With PET-OMAD-S+D3(BJ) (machine-learned potential), we obtain for GaAlB2N4 (Cm) (-1.2% biaxial strain in the (001) plane) a volume of 8.0 Å³/atom.

With DFT (PBE), we obtain for Mn5NiSnGe (Amm2) (-1% uniaxial strain along [001]) a volume of 12.9 Å³/atom.

With SevenNet-0+D3(BJ) (machine-learned potential), we obtain for TiBiO3 (R-3) (remark: doubtful: it relaxed to a cell whose proportions differ from the given one's by over 8%) a volume of 14.6 Å³/atom.

Calculations on CdSSe$_4$ (#31) (uniaxially strained by +0.8% along [100]) with MACE-MPA-0+D3(BJ) (machine-learned potential) yield a volume of 31.4 Å³/atom.

Calculations on tungsten(IV) sulfide (#194) with PET-OMat-S+D3(BJ) (machine-learned potential) yield a volume of 17.6 Å³/atom. Experimentally, it has a volume of 17.68 Å³/atom (diffraction).

Calculations on Ge$_3$C (#186) with r2SCAN meta-GGA yield a volume of 17.2 Å³/atom.

Calculations on ordered GaAs$_{0.5}$Sb$_{0.5}$ (#115) with DFT (PBE) yield a volume of 21.8 Å³/atom.

Calculations on lithium metagermanate (#36) (-0.5% equibiaxial strain in (010)) with r2SCAN meta-GGA yield a volume of 10.5 Å³/atom. Measurements on unstrained Li2GeO3 (Cmc21) find a volume of 10.66 Å³/atom (diffraction).

Calculations on InGaAlP3 (P3m1) with GFN1-xTB (tight binding) yield a volume of 23.1 Å³/atom.

Calculations on ZrMoP2 (Imm2) (+1.5% uniaxial strain along [001]) with PET-OMAD-S (machine-learned potential) yield a volume of 16.1 Å³/atom.

With SevenNet-0 (machine-learned potential), we obtain for W2Mo3 (C2/m) (+1.5% uniaxial strain along [100]) a volume of 16.1 Å³/atom.

Calculations on Ca$_2$ScTaO$_6$ (#123) with DFT-LDA yield a volume of 12.5 Å³/atom.

Calculations on ordered InAs$_{0.5}$P$_{0.5}$ (#115) (-1.2% equibiaxial strain in (001)) with GFN1-xTB (tight binding) yield a volume of 27.0 Å³/atom.

Calculations on ZrTi$_2$N$_3$ (#164) (+3% equibiaxial strain in (10-10)) with DFT (PBEsol) yield a volume of 10.5 Å³/atom.

Calculations on PdRuSi (#38) with PET-OMat-S (machine-learned potential) yield a volume of 14.2 Å³/atom.

Calculations on VNbCN (#160) (-0.8% equibiaxial strain in (0001)) with r2SCAN meta-GGA yield a volume of 9.9 Å³/atom.

Calculations on In$_3$GaNAs$_3$ (#25) with DFT (PBEsol) yield a volume of 23.1 Å³/atom.

Calculations on PbSn$_4$S$_5$ (#139) (uniaxially strained by +2% along [001]) with DFT (PBEsol) yield a volume of 24.4 Å³/atom.

Calculations on La2Tl (P63/mmc) with r2SCAN meta-GGA yield a volume of 32.7 Å³/atom.

With DFT-LDA, we obtain for manganese monophosphide (#62) (remark: doubtful: a missing or small moment may come from starting with too little spin, or none) a volume of 10.8 Å³/atom. Experiment gives it a volume of 12.34 Å³/atom (diffraction).

With GFN1-xTB (tight binding), we obtain for HfTi4N5 (R-3m) (+1% biaxial strain in the (0001) plane) a volume of 9.5 Å³/atom.

Calculations on Co$_3$NiSi$_4$ (#146) with DFT (PBEsol) yield a volume of 10.6 Å³/atom.

With rigid-ion Morse (force field), we obtain for titanium orthosilicate (#3) (uniaxially strained by +1.6% along [010]) a volume of 15.8 Å³/atom.

Calculations on Mg2Ni3Ga (R-3m) (+3% uniaxial strain along [1-100]) with DFT (PBEsol) yield a volume of 13.7 Å³/atom.

Calculations on Au$_7$Ag (#47) with r2SCAN meta-GGA yield a volume of 17.5 Å³/atom.

With DFT (PBEsol), we obtain for IrAgGa$_6$ (#187) a volume of 17.2 Å³/atom.

Calculations on VNi$_2$Si (#225) with DFT (PBEsol) yield a volume of 11.3 Å³/atom.

Calculations on AlB$_7$P$_8$ (#187) (at a pressure of 3 GPa) with PBE+D3(BJ) yield a volume of 14.9 Å³/atom.

With DFT (PBE), we obtain for Cd8S4Se3Te (P3m1) a volume of 28.6 Å³/atom.

With r2SCAN meta-GGA, we obtain for sodium metaniobate (#221) a volume of 12.3 Å³/atom. When it is measured, the volume is 12.24 Å³/atom (diffraction).

Calculations on La$_3$Mn$_3$Al$_2$C$_2$ (#115) with MACE-MPA-0 (machine-learned potential) (remark: doubtful: it relaxed to a cell whose proportions differ from the given one's by over 8%) yield a volume of 19.4 Å³/atom.

With DFT (PBEsol), we obtain for perovskite Ti$_3$AlN a volume of 13.6 Å³/atom.